Calculated properties

Q: What does MACE-MPA-0 (machine-learned potential) give for Ge2 Ni1 Pt1 Ti2 [R3m]?
A: The elastic stiffness constant C44 is 54.03 GPa, the Hill-averaged Poisson ratio is 0.332, the longitudinal wave velocity of the polycrystalline aggregate is 5.224 km/s, the transverse elastic wave velocity in the polycrystal is 2.621 km/s and the Debye temperature (elastic) is 342.4 K.

Task: estimate the PET-OMat-S+D3(BJ) (machine-learned potential) result for Bi1 Sb1 Se3 [R3m].
Answer: elastic stiffness constant C44 22.12 GPa and Hill-averaged Poisson ratio 0.286

Task: estimate the MACE-MPA-0 (machine-learned potential) result for Cd1 Mg3 O6 Zn2 [P3m1].
Answer: elastic stiffness constant C44 32.97 GPa and Hill-averaged Poisson ratio 0.350

Task: estimate the SevenNet-l3i5 (machine-learned potential) result for C1 O1 V2 [R3̄m].
Answer: elastic stiffness constant C44 208.5 GPa

Q: What does SevenNet-l3i5+D3(BJ) (machine-learned potential) give for Bi1 Sb3 Se6 [R3m]?
A: The elastic stiffness constant C44 is 27.28 GPa and the Hill-averaged Poisson ratio is 0.306.

Q: What does PET-OMAD-S (machine-learned potential) give for Cs2GeCS [P-6m2]?
A: The elastic stiffness constant C44 is 6.71 GPa, the Hill-averaged Poisson ratio is 0.272, the longitudinal wave velocity of the polycrystalline aggregate is 3.329 km/s, the transverse elastic wave velocity in the polycrystal is 1.863 km/s and the Debye temperature (elastic) is 209.9 K.

Q: What does PET-OMat-S (machine-learned potential) give for O4 Ru1 W1 [P4̄2₁m]?
A: The elastic stiffness constant C44 is 91.04 GPa.

Q: What does MACE-MPA-0 (machine-learned potential) give for S1 Se2 Y2 [P6̄m2]?
A: The elastic stiffness constant C44 is 6.99 GPa, the Hill-averaged Poisson ratio is 0.353, the longitudinal wave velocity of the polycrystalline aggregate is 4.114 km/s, the transverse elastic wave velocity in the polycrystal is 1.963 km/s and the Debye temperature (elastic) is 210.7 K.

Q: What does SevenNet-l3i5 (machine-learned potential) give for Mo1 N2 Nb1 [P6̄m2]?
A: The elastic stiffness constant C44 is 93.93 GPa, the Hill-averaged Poisson ratio is 0.380, the longitudinal wave velocity of the polycrystalline aggregate is 7.129 km/s, the transverse elastic wave velocity in the polycrystal is 3.142 km/s and the Debye temperature (elastic) is 481.2 K.

Task: estimate the PET-OMAD-S (machine-learned potential) result for Ag4 Al1 In3 [P6̄m2].
Answer: elastic stiffness constant C44 24.79 GPa, highest Gamma-point phonon wavenumber of the calculated cell 232.7 cm⁻¹, excess enthalpy over a mechanical mixture of P6̄m2 AgAl and P6̄m2 AgIn 17.93 meV per atom, Hill-averaged Poisson ratio 0.378, longitudinal wave velocity of the polycrystalline aggregate 3.377 km/s and transverse elastic wave velocity in the polycrystal 1.497 km/s

Q: What does PET-OMat-S (machine-learned potential) give for S5 Se3 Sn4 [R3m]?
A: The elastic stiffness constant C44 is 22.70 GPa, the Hill-averaged Poisson ratio is 0.226, the longitudinal wave velocity of the polycrystalline aggregate is 3.810 km/s, the transverse elastic wave velocity in the polycrystal is 2.267 km/s and the Debye temperature (elastic) is 253.5 K.

Task: estimate the MACE-MPA-0 (machine-learned potential) result for Al4 As1 P3 [R3m].
Answer: elastic stiffness constant C44 36.97 GPa

Q: What does PET-MAD-S 1.6+D3(BJ) (machine-learned potential) give for Cd1 Cl1 Hg1 P1 [R3m]?
A: The elastic stiffness constant C44 is 3.78 GPa and the Hill-averaged Poisson ratio is 0.371.

Task: estimate the PET-OMat-S (machine-learned potential) result for Ga1 Sb1 V1 [P3₁12].
Answer: elastic stiffness constant C44 76.05 GPa

Task: estimate the DFT-PBE result for CaSnO3 [R-3].
Answer: elastic stiffness constant C44 52.72 GPa, Hill-averaged Poisson ratio 0.302, longitudinal wave velocity of the polycrystalline aggregate 6.261 km/s, transverse elastic wave velocity in the polycrystal 3.335 km/s and Debye temperature (elastic) 461.7 K
When CaSnO3 (orthorhombic, Pnma) is measured, the longitudinal speed of sound is 6.97 km/s (polycrystal). When CaSnO3 (perovskite structure, Pnma) is measured, the transverse speed of sound is 3.87 km/s (polycrystal).

Task: estimate the PET-OMAD-S (machine-learned potential) result for C2 Ge1 Si2 Sn1 [I4̄m2].
Answer: elastic stiffness constant C44 94.05 GPa, Hill-averaged Poisson ratio 0.262, HV (empirical estimate) 10.69 GPa, longitudinal wave velocity of the polycrystalline aggregate 6.675 km/s, transverse elastic wave velocity in the polycrystal 3.791 km/s and Debye temperature (elastic) 506.0 K

Q: What does PET-OMAD-S (machine-learned potential) give for In2 P1 Sb1 [R3m]?
A: The elastic stiffness constant C44 is 17.81 GPa, the Hill-averaged Poisson ratio is 0.317, the HV (empirical estimate) is 3.134 GPa, the longitudinal wave velocity of the polycrystalline aggregate is 3.810 km/s, the transverse elastic wave velocity in the polycrystal is 1.973 km/s and the Debye temperature (elastic) is 212.2 K.

Q: What does MACE-MPA-0 (machine-learned potential) give for C5 Hf4 Ta1 [I4/m]?
A: The elastic stiffness constant C44 is 212.0 GPa and the Hill-averaged Poisson ratio is 0.209.

Q: What does optB88-vdW give for Co [Fm-3m]?
A: The elastic stiffness constant C44 is 137.1 GPa, the maximum spin magnetic moment on a single atom is 1.608 μ_B, the Hill-averaged Poisson ratio is 0.300, the longitudinal wave velocity of the polycrystalline aggregate is 6.100 km/s, the transverse elastic wave velocity in the polycrystal is 3.260 km/s and the Debye temperature (elastic) is 491.2 K.
As measured, it has a C44 of 92 GPa (298 K), a Poisson's ratio of 0.337 (β (fcc), 298 K) and a Debye temperature of 410 K (cubic). As measured, Co (P63/mmc) has a longitudinal speed of sound of 5.73 km/s (polycrystal) and a transverse speed of sound of 3000 m/s. As measured, Co (cubic close-packed (fcc), nanocrystalline, Fm-3m) has an ordered moment of 1.8 μB (film, 21.6 nm, for Co, 300 K, SQUID magnetometry).

Task: estimate the CHGNet 0.3.0 (machine-learned potential) result for ilmenite NiTiO₃.
Answer: elastic stiffness constant C44 55.67 GPa, Hill-averaged Poisson ratio 0.332, longitudinal wave velocity of the polycrystalline aggregate 6.687 km/s, transverse elastic wave velocity in the polycrystal 3.352 km/s and Debye temperature (elastic) 513.1 K

Q: What does DFT-PBEsol give for Y2PtPdBi2 [R3m] (remark: doubtful)?
A: The elastic stiffness constant C44 is 41.99 GPa, the Hill-averaged Poisson ratio is 0.303, the longitudinal wave velocity of the polycrystalline aggregate is 3.855 km/s, the transverse elastic wave velocity in the polycrystal is 2.048 km/s and the Debye temperature (elastic) is 235.2 K.

Q: What does SevenNet-0 (machine-learned potential) give for Ag2 Al5 [R3̄m]?
A: The elastic stiffness constant C44 is 22.35 GPa, the Hill-averaged Poisson ratio is 0.386, the longitudinal wave velocity of the polycrystalline aggregate is 4.817 km/s, the transverse elastic wave velocity in the polycrystal is 2.075 km/s and the Debye temperature (elastic) is 271.9 K.

Q: What does MEAM (force field) give for Co2 Fe3 Ni1 [P3̄m1]?
A: The elastic stiffness constant C44 is 57.45 GPa, the Hill-averaged Poisson ratio is 0.355, the longitudinal wave velocity of the polycrystalline aggregate is 5.938 km/s, the transverse elastic wave velocity in the polycrystal is 2.812 km/s and the Debye temperature (elastic) is 415.7 K.

Task: estimate the PET-MAD-S 1.6 (machine-learned potential) result for C5 Nb2 Ta3 [R3̄m].
Answer: elastic stiffness constant C44 192.1 GPa